| compound | symmetry | case | measured | functional | remark | result |
|---|---|---|---|---|---|---|
| Sr2CaAl | P4mm | - | - | DFT (PBEsol) | - | bulk resistivity × MFP, directional mean 19.21 10⁻¹⁶ Ω m²; ρλ figure of merit for basal-plane transport 20.70 10⁻¹⁶ Ω m²; c-axis resistivity scaling figure of merit (ρ_0λ) 16.78 10⁻¹⁶ Ω m²; VRH Poisson's ratio 0.246; polycrystalline longitudinal sound velocity 3.699 km/s; S-wave velocity of the polycrystalline material 2.148 km/s |
| Na2BaSnO4 | I-42m, no. 121 | - | - | DFT (PBEsol) | - | Debye temperature from elastic constants 270.0 K |
| AuAlSe2 | R-3m, no. 166 | - | - | DFT (PBEsol) | without LO-TO splitting | ω_max(Γ) 371 cm⁻¹ |
| 2-MnP4 | P-1 | - | - | MACE-MPA-0+D3(BJ) (machine-learned potential) | - | lowest zone-centre optic mode frequency (negative when imaginary) 99.61 cm⁻¹ |
| RuCuBi2O6 | R3 | - | - | hybrid DFT (HSE06) | not the ground state | largest atomic spin magnetic moment 1.686 μB |
| La3YO6 | P3m1 | - | - | DFT (PBEsol) | - | volume per atom 15.3 Å^3/atom |
| ScInGaAl3P6 | P3, no. 143 | - | - | PET-OMat-S+D3(BJ) (machine-learned potential) | - | compression modulus 78 GPa |
| CuFeSb | P4/nmm, no. 129 | - | - | DFT (r2SCAN) | doubtful: two programs disagree under PBEsol | average DOS within approximately ±0.2 eV of the Fermi level 0.380 states/eV per atom |
| L12 FePd3 | - | - | - | hybrid DFT (HSE06) | without LO-TO splitting | ω_max(Γ) 218 cm⁻¹ |
| GeSe2O6 | P21/c, no. 14 | biaxially strained by +1% in the (100) plane | unstrained GeSe2O6 (P21/c): band gap = 5.27 eV (powder, optical diffuse reflectance) | hybrid DFT (HSE06) | - | calculated energy band gap 5.78 eV |
| CaCo2Si2 | I4/mmm, no. 139 | biaxially strained by +2.4% in the (001) plane | - | BEEF-vdW | - | volume per atom 15.5 Å^3/atom |
| chalcopyrite-type ZnSnSb2 | - | biaxially strained by +0.75% in the (110) plane | - | hybrid DFT (HSE06) | - | volume per atom 32.1 Å^3/atom |
| Na2LiInBr4Cl2 | P1, no. 1 | - | - | vdW-DF-cx | doubtful: it includes the strain energy of another functional's geometry | formation energy per atom -1.56 eV per atom |
| SrRhGa | P4/nmm, no. 129 | biaxially strained by +1.5% in the (001) plane | - | MACE-MPA-0 (machine-learned potential) | - | volume per atom 25.0 Å^3/atom |
| ordered CdSn0.5Ge0.5As2 | I-4, no. 82 | - | - | PET-OMat-S (machine-learned potential) | - | average lattice thermal conductivity at room temperature 5.429 W/mK; in-plane (⊥ c) lattice thermal conductivity at room temperature 5.610 W/mK; lattice thermal conductivity in the c direction at room temperature 5.069 W/mK; isotopically pure lattice thermal conductivity κ_pure at room temperature, averaged over x, y and z 5.491 W/mK |
| ordered W0.75Mo0.25 | P4/mmm, no. 123 | - | - | DFT-LDA | - | calculated energy band gap 0.00 eV |
| GaAl3Sb2As2 | Pmm2 | - | - | MN15 | - | calculated energy band gap 2.48 eV |
| ordered Sc2Se2.5S0.5 | Fdd2, no. 43 | - | - | DFT-LDA | - | harmonic mean of the directional hole effective masses 0.306 mₑ |
| Ti2TaAl3 | Pmmm, no. 47 | - | - | MACE-MPA-0 (machine-learned potential) | without LO-TO splitting | ω_max(Γ) 292 cm⁻¹ |
| ordered MgSe0.75Te0.25 | Cm, no. 8 | uniaxial [010] strain of -1% | - | DFT (r2SCAN) | - | lowest zone-centre optic mode frequency (negative when imaginary) 49.70 cm⁻¹; mean electronic dielectric constant ε_∞ 4.461; n_∞ (orientational average) 2.112 |
| Ag2CdSnS4 | I-42m | - | - | vdW-DF-cx | - | volume per atom 24.3 Å^3/atom |
| Cs2RbKS2 | P-4m2 | - | - | SCAN+rVV10 | - | electron effective mass m* 0.36 mₑ |
| Mg5Se4Te | R3m | - | - | GW (G0W0 from r2SCAN) | - | calculated energy band gap 3.14 eV |
| Hf2TaSe4Te2 | P3m1 | +1% uniaxial strain along [1-100] | - | HSE06+D3(BJ) | - | volume per atom 24.0 Å^3/atom |
| HfNb3PdIn | P1, no. 1 | - | - | DFT (PBEsol) | - | average DOS within approximately ±0.4 eV of the Fermi level 0.767 states/eV per atom; Hill shear modulus 50.76 GPa; modulus of elasticity (Hill average) 137.3 GPa; maximum zone-centre vibrational frequency of the computational cell 228.0 cm⁻¹; VRH Poisson's ratio 0.352; polycrystalline longitudinal sound velocity 4.606 km/s |
| SrCaAgAs | F-43m, no. 216 | - | - | DFT (PBEsol) | - | lowest zone-centre optic mode frequency (negative when imaginary) 75.81 cm⁻¹ |
| ordered Rb0.25K0.5Na0.25Br | P2/m, no. 10 | biaxially strained by +3% in the (001) plane | - | r2SCAN+D3(BJ)-ATM | - | E_strained − E_unstrained 4.176 meV/atom; average in-plane stress (tensile positive) 0.629 GPa |
| SiC | Cmmm, no. 65 | strained +4.5% in shear between [010] and [100] | - | MACE-MPA-0+D3(BJ) (machine-learned potential) | doubtful: it relaxed to a cell whose proportions differ from the given one's by over 8% | E_strained − E_unstrained 0.495 meV/atom; σ_shear 0.343 GPa |
| TiVSn2O8 | Immm | - | - | PBEsol+U | doubtful: it includes the strain energy of another functional's geometry | mixing energy relative to VSnO4 and TiSnO4 in the Cmmm structure 5.710 meV/atom |
| ZrTiNb2Si2 | P4mm | - | - | DFT (PBEsol) | - | lowest zone-centre optic mode frequency (negative when imaginary) 136.6 cm⁻¹ |
| SnGeSi4 | P3m1, no. 156 | P = 2 GPa | - | DFT (r2SCAN) | - | lowest zone-centre optic mode frequency (negative when imaginary) 62.86 cm⁻¹; average lattice thermal conductivity at room temperature 51.53 W/mK; in-plane (⊥ c) lattice thermal conductivity at room temperature 58.81 W/mK; lattice thermal conductivity in the c direction at room temperature 36.99 W/mK; isotopically pure lattice thermal conductivity κ_pure at room temperature, averaged over x, y and z 61.69 W/mK |
| ordered GaP0.25As0.25Sb0.5 | Pmm2, no. 25 | - | - | hybrid DFT (HSE06) | - | lowest zone-centre optic mode frequency (negative when imaginary) 60.01 cm⁻¹ |